Simulation summary

SevenNet-l3i5 (machine-learned potential) run on Zn2KRbF6 [P4/mmm] finished: volume = 14.4 Å³ per atom
PBEsol+D3(BJ) run on AgAsBr4 [P2/m], at 1 GPa finished: volume = 25.5 Å³ per atom
r2SCAN+D3(BJ) run on tin (Sn) [P6_3/mmc] finished: volume = 34.8 Å³ per atom [experiment: Sn (I41/amd): volume 27.06 Å³/atom (298 K, diffraction)]
DFT-PBEsol run on SnSi2Ge3 [Imm2], -3% [010] uniaxial strain finished: volume = 23.0 Å³ per atom
vdW-DF-cx run on In2Ga6Te3Se5 [P3m1], at 2 GPa finished: volume = 26.9 Å³ per atom
PW91 run on rock-salt lead sulphide, +3% [110] uniaxial strain finished: volume = 27.2 Å³ per atom [experiment: unstrained PbS (Fm-3m): volume 26.06 Å³/atom (250 K, diffraction)]
PBE+D3(BJ) run on Ga4TeSe3 [P3m1], (0001) in-plane biaxial strain of -2% finished: volume = 25.1 Å³ per atom
DFT-PBE run on WTiO5 [Pmn2_1], +1% [010] uniaxial strain finished: volume = 13.6 Å³ per atom
SevenNet-l3i5 (machine-learned potential) run on Mo2TiC3 [P-6m2], (0001) in-plane biaxial strain of +4.5% finished: volume = 11.2 Å³ per atom
MACE-MPA-0 (machine-learned potential) run on La2TiAlS6 [P4/mmm] finished: volume = 20.8 Å³ per atom
DFT-PBEsol run on BiCuS2 [R3m] finished: volume = 22.6 Å³ per atom [experiment: BiCuS2 (Pnma): volume 21.81 Å³/atom (diffraction)]
DFT-PBEsol run on ZrSnSi2O8 [Pm] finished: volume = 17.0 Å³ per atom
SevenNet-0 (machine-learned potential) run on Mn6SnGeC2 [P4/mmm], +3% uniaxial strain along [001] finished: volume = 11.5 Å³ per atom
MACE-MPA-0 (machine-learned potential) run on RuZrSr2O6 [I4/m], (001) in-plane biaxial strain of -1.5% finished: volume = 13.2 Å³ per atom
AM05 run on Pb2AlTaO6 [Fm-3m] finished: volume = 12.1 Å³ per atom
rigid-ion Morse (force field) run on GeSi2O6 [C2], (100) in-plane biaxial strain of +1% finished: volume = 14.0 Å³ per atom
DFT-PBEsol run on Ru4GeSi3 [R3] finished: volume = 13.2 Å³ per atom
DFT-PBEsol run on rhombohedral TaBiBa2O6, (0001) in-plane biaxial strain of -2% finished: volume = 15.4 Å³ per atom
DFT-r2SCAN run on sphalerite (zinc(II) sulfide) finished: volume = 19.4 Å³ per atom [experiment: volume 19.09 Å³/atom (diffraction)]
PET-OMat-S (machine-learned potential) run on orthorhombic magnesium germanium nitride [Pna2_1] finished: volume = 12.1 Å³ per atom
DFT-PBEsol run on B1 indium(III) nitride finished: volume = 12.5 Å³ per atom [experiment: InN (P63mc): volume 15.39 Å³/atom (diffraction)]
DFT (LDA) run on CuAgO [Cmcm] finished: volume = 12.5 Å³ per atom
r2SCAN+D3(BJ)-ATM run on tungsten dioxide (WO2) [P6_3/mmc] finished: volume = 11.5 Å³ per atom [experiment: WO2 (P21/c): volume 11.09 Å³/atom (diffraction)]
DFT-PBE run on GaSbN2 [P3m1], at 0.5 GPa finished: volume = 16.6 Å³ per atom